DFT results

AlGaO3 [P2_1/c] / hybrid DFT (HSE06) / cell volume per atom 9.0 A^3/atom
SrSiO3 [C2/c] / DFT (r2SCAN) / ΔHf -3.19 eV atom⁻¹ [experimental value: SrSiO3 (monoclinic, C2): formation enthalpy = -1634 kJ/mol (298 K)]
ZnCdPb2Br8 [I-4] / hybrid DFT (HSE06) / calculated energy gap 4.21 eV
Bi13InPd7 [R3], (21-31) facet / RPBE / DFT-RPBE COOH adsorption energy 0.15 eV / DFT-RPBE HCOO adsorption energy -0.78 eV / DFT-RPBE adsorption energy of COOH relative to that of HCOO 0.93 eV
AuHf2B3 [Cmcm] / DFT (r2SCAN) / D_calc 13.60 g/cc / energy relative to competing phases 60 meV per atom / cohesion energy 6.68 eV atom⁻¹ / D(EF) 0.17 per eV per atom
ZnPSe2S [P-1] / hybrid DFT (HSE06) / cell volume per atom 26.3 A^3/atom
CaGd3Tb4N8 [Cmmm] / DFT (r2SCAN) / cell volume per atom 15.1 A^3/atom
Al4Ga2AuCu5O12 [P2/m] / DFT (r2SCAN) / D_calc 6.35 g/cc / energy relative to competing phases 33 meV per atom
Mg10C9N18Cl2 [P-3m1] / hybrid DFT (HSE06) / calculated direct gap Eg^dir 5.49 eV
Al4Fe3Mn [P4/mmm] / DFT (r2SCAN) / ΔHf -0.26 eV atom⁻¹
Pd3Cs2Te4 [Fmmm] / r²SCAN+rVV10 / cell volume per atom 32.8 A^3/atom
Sn4Hf5 [P6_3/mcm] / DFT (r2SCAN) / ΔHf -0.44 eV atom⁻¹
RaB2O4 [R-3] / r²SCAN+rVV10 / D_calc 4.96 g/cc / energy relative to competing phases 26 meV per atom / cohesion energy 6.55 eV atom⁻¹
SnIn2ZnN4 [I-42m] / hybrid DFT (HSE06) / ΔHf 0.07 eV atom⁻¹
Ta2O5 (ditantalum pentoxide) [I4/mmm] / DFT (r2SCAN) / D_calc 7.40 g/cc / energy relative to competing phases 41 meV per atom / cohesion energy 7.31 eV atom⁻¹ [experimental value: Ta2O5 (phase not stated): cohesive energy = 7.16 eV per atom (atomization enthalpy at 298 K, from measured heats, thermochemical cycle); Ta2O5 (rhombic): density = 8.2 g/cm³]
Sc3SbTe3 [I4_132], temperature: 1200 / PET-MAD, by classical dynamics / average coefficient of linear thermal expansion between 300 K and 1200 K from MD simulations using a universal machine-learning potential 16.4 10⁻⁶/K
TaAg3Te2Se2 [Cmm2] / DFT (r2SCAN) / cell volume per atom 31.7 A^3/atom
BiIn2Sb [I-42d] / r²SCAN+rVV10 / bulk modulus B 42 GPa
ScTaO4 (scandium orthotantalate) [P-42_1m] / DFT (r2SCAN) / ΔHf -3.46 eV atom⁻¹
Ga3I [I-42d] / r²SCAN+rVV10 / net spin moment 0.00 μ_B/atom
ZnIrOsTa [F-43m], H_{i} / DFT (r2SCAN) / binding energy of a single interstitial H atom -1.28 eV / change in cell volume induced by one extra hydrogen atom 4.0 Å3 / change in total magnetic moment of the cell on adding one H atom 0.00 μ_B
Al3CoO6 [R3], v_{O}×, O-rich chemical potentials / r²SCAN+U / energy of formation 5.24 eV
HfSr2O4 [Pbca] / hybrid DFT (HSE06) / calculated energy gap 5.69 eV
In2O2F4 [C2/m] / G0W0@r²SCAN (with r²SCAN's spin-orbit coupling added) / minimum vertical band gap from one-shot GW with spin-orbit coupling 5.12 eV / calculated difference between the direct and fundamental band gaps (G0W0+SOC) 0.27 eV
AlLaCaGeO6 [R3] / hybrid DFT (HSE06) / calculated direct gap Eg^dir 5.84 eV
Mg4CuO5 [P2_1/m] / r²SCAN+U / ΔHf -2.58 eV atom⁻¹
ScPd [Pm-3m] / DFT (r2SCAN) / cell volume per atom 17.9 A^3/atom [experimental value: volume = 17.69 Å³/atom (diffraction)]
AlCuK2P2 [P-4m2] / r²SCAN+rVV10 / D_calc 3.02 g/cc / energy relative to competing phases 47 meV per atom / cohesion energy 3.35 eV atom⁻¹
In14Cd9GeS32 [C2/m] / DFT (r2SCAN) / net spin moment 0.00 μ_B/atom
Ga6Pt7Ca4 [Im-3m] / DFT (r2SCAN) / ΔHf -0.95 eV atom⁻¹
ThSiSeS3 [C2], (100) facet / DFT (r2SCAN) / specific surface energy 0.29 J/m2
LuPuO4 [I41/amd] / DFT (r2SCAN) / net spin moment 0.50 μ_B/atom